Simulation summary

6H-ZnS, starting from P63mc structure 2 by PBE0 => calculated min. direct gap 4.184 eV; vs experiment: band gap = 3.84 eV (6H)
epsilon-FeSi, biaxially strained by +2% in the (111) plane by TPSS => calculated min. direct gap 0.204 eV; vs experiment: unstrained FeSi (P213): smallest direct gap = 0.08 eV (single crystal, 4.2 K, infrared reflectivity and THz spectroscopy)
SiC [P3m1] by PBE+D3(BJ) => calculated min. direct gap 3.046 eV; vs experiment: SiC (cubic, F-43m): smallest direct gap = 6.0 eV (300 K)
In5AlP4As2 [Cm], on the lattice of Ga5AlP4As2 by PBEsol => calculated min. direct gap 1.452 eV
Si2SbAsTe5 [P3m1], on the lattice of Ge2SbAsTe5 by optB88-vdW => calculated min. direct gap 0.338 eV
zinc-blende CdS [F-43m] by r²SCAN => calculated min. direct gap 1.513 eV; vs experiment: band gap = 2.42 eV (sphalerite, 298 K)
rhombohedral LiAsSe2 [R-3m, No. 166] by PBEsol => calculated min. direct gap 1.144 eV; vs experiment: LiAsSe2 (Cc): band gap = 1.11 eV (powder)
hexagonal MoWS4 [P-6m2, No. 187] by r²SCAN => calculated min. direct gap 1.645 eV; vs experiment: MoWS4 (alloy, P63/mmc): smallest direct gap = 1.85 eV (photoluminescence)
rhombohedral HfZnO3 [R3c, No. 161] by PBE0@PBE => calculated min. direct gap 6.196 eV
trigonal ScRhLi2O4 [P-3m1, No. 164] by HSE06 => calculated min. direct gap 3.256 eV
α-SnCsI3, ε_[001] = -0.8%, uniaxial by HSE06 => calculated min. direct gap 0.754 eV
orthorhombic Ti3HfO8 [Immm, No. 71] by PBE+U => calculated min. direct gap 2.273 eV
hexagonal BiBr3 [P6322, No. 182], biaxially strained by -3% in the (0001) plane by HSE06@PBE => calculated min. direct gap 2.890 eV
tetragonal HfAl2BaO6 [P4/mmm, No. 123] by HSE06@PBE => calculated min. direct gap 4.369 eV
orthorhombic Sn9Si3O16 [C222, No. 21] by r²SCAN => calculated min. direct gap 1.553 eV
tetragonal GeSiS4 [I-4, No. 82], +3% [001] uniaxial strain, lateral dimensions fixed by GW (G₀W₀@PBE) => calculated min. direct gap 3.951 eV